With QSGW with the vertex, we obtain for wurtsalt ZrZnN₂ (P3m1) a vertex-corrected QSGW band gap of 3.46 eV and a minimum direct band gap from QSGW with vertex corrections of 4.16 eV.
Calculations on TeSe₂ (C2) with QSGW with the vertex yield a vertex-corrected QSGW band gap of 1.24 eV and a minimum direct band gap from QSGW with vertex corrections of 1.31 eV.
Calculations on Hf₃Ba₄O₁₀ (I4/mmm) with QSGW with the vertex yield a vertex-corrected QSGW band gap of 6.89 eV and a minimum direct band gap from QSGW with vertex corrections of 7.08 eV.
Calculations on cesium hexafluorogermanate (Fm3̄m) with QSGW with the vertex yield a vertex-corrected QSGW band gap of 12.52 eV and a minimum direct band gap from QSGW with vertex corrections of 12.52 eV.
Calculations on ordered Ga₀.₅Al₀.₅Sb (R3m) with QSGW with the vertex yield a vertex-corrected QSGW band gap of 1.19 eV and a minimum direct band gap from QSGW with vertex corrections of 1.19 eV.
With QSGW with the vertex, we obtain for strontium tellurate (Pbcn) a vertex-corrected QSGW band gap of 6.32 eV and a minimum direct band gap from QSGW with vertex corrections of 6.33 eV.
With QSGW with the vertex, we obtain for ordered Mg₀.₂₅Zn₀.₇₅Se (I4̄2m) a vertex-corrected QSGW band gap of 3.37 eV and a minimum direct band gap from QSGW with vertex corrections of 3.37 eV.
Experimentally, MgSiP2 (I-42d) has a band gap of 2.03 eV (chalcopyrite) and a band gap of 2.2 eV. With QSGW with the vertex, we obtain for chalcopyrite magnesium silicon phosphide (I4̄2d) a vertex-corrected QSGW band gap of 2.35 eV and a minimum direct band gap from QSGW with vertex corrections of 2.35 eV.
With QSGW with the vertex, we obtain for ordered CdSn₀.₅Si₀.₅P₂ (I4̄) a vertex-corrected QSGW band gap of 1.96 eV and a minimum direct band gap from QSGW with vertex corrections of 1.96 eV.
Calculations on Ruddlesden-Popper Ba2SnO4 (I4/mmm) with QSGW with the vertex yield a vertex-corrected QSGW band gap of 5.60 eV and a minimum direct band gap from QSGW with vertex corrections of 5.97 eV.